Computed values

Compound & Space group & System & Theory & Remark & Result & experiment \\
\hline
Co3 Nb2 Ru1 & No. 194 & - & GGA-PBEsol & - & electronic DOS in a window of about ±0.4 eV centered on the Fermi energy 1.288 states/eV per atom; electron spin polarization in an energy window around E$_{F}$ -3.26 %; largest atomic spin magnetic moment 0.312 μ_B & - \\
chalcopyrite magnesium silicon diphosphide & - & uniaxial strain ∥ [001]: -1.6% & GGA-PBEsol & doubtful & static relative permittivity 11 & - \\
ordered Hf$_{0.25}$Zr$_{0.75}$N & No. 12 & uniaxial strain ∥ [100]: -2.4% & vdW-DF-cx & - & electronic DOS in a window of about ±0.4 eV centered on the Fermi energy 0.293 states/eV per atom & - \\
Ge2 Ni3 Pd1 Si2 & No. 6 & - & LAK & - & electronic DOS in a window of about ±0.2 eV centered on the Fermi energy 0.259 states/eV per atom & - \\
TaNbC & P2/m & -1% biaxial strain in the (001) plane & GGA-PBEsol & - & electronic DOS in a window of about ±0.2 eV centered on the Fermi energy 0.329 states/eV per atom; energy relative to the unstrained structure 4.705 meV atom⁻¹; avg. in-plane stress (+ = tension) -5.014 GPa & - \\
Co1 Mg2 & No. 180 & - & MACE-MPA-0 (machine-learned potential) & - & heat of formation 0.0 eV/atom & - \\
MoSSe & - & sheet & vdW-DF-cx & doubtful & direction-averaged hole mass m$_{h}$ (harmonic mean) 4.342 mₑ & - \\
Zr3Te4 & R-3m & - & GGA-PBE & doubtful: it includes the strain energy of another functional's geometry & heat of formation -0.6 eV/atom & - \\
Ge2 Hf1 Si2 Ti2 Zr1 & No. 6 & -1% (100) biaxial strain & MACE-MPA-0 (machine-learned potential) & - & mean atomic volume 16 Å³ per atom & - \\
Ni3 Si1 Sn3 & No. 8 & - & r2SCAN+rVV10 & doubtful: it includes the strain energy of another functional's geometry & heat of formation -0.2 eV/atom & - \\
stishovite (SiO2) & P42/mnm & at 4 GPa & GGA-PBEsol & - & mean atomic volume 8 Å³ per atom & SiO2 (P42/mnm) at ambient pressure: volume 7.77 Å³/atom (300 K, diffraction) \\
Li2 Nb1 O6 Ta1 & No. 148 & - & DFT-LDA & - & a-axis length 5.101 Å; lattice parameter c 13.64 Å; mass density 6.218 g/cc; average nearest-neighbor distance 1.952 Å; shortest Nb–neighbor distance in the first coordination shell 1.968 Å; longest Nb bond length in the first coordination shell 1.968 Å & - \\
ordered WSe$_{0.5}$Te$_{1.5}$ & No. 156 & P3m1 chemical order, 7% hetero-pairs & HSE06@PBE & - & computed bandgap energy 1.1 eV & - \\
F6 In1 K1 Na2 & No. 225 & - & GGA-PBEsol & - & mean atomic volume 18 Å³ per atom & - \\
ZnCuRh4O8 & F-43m & -3.6% biaxial strain in the (111) plane & PET-OMAD-S (machine-learned potential) & - & mean atomic volume 11 Å³ per atom & - \\
Cd1 Cu2 Zr1 & No. 225 & - & GGA-PBE & - & C$_{44}$ 73.31 GPa; polycrystalline Poisson's ratio ν (Hill average) 0.308; isotropic aggregate V$_{P}$ 4.675 km/s; speed of sound (shear waves, polycrystal) 2.463 km/s; Θ$_{D}$ (elastic) 322.6 K & - \\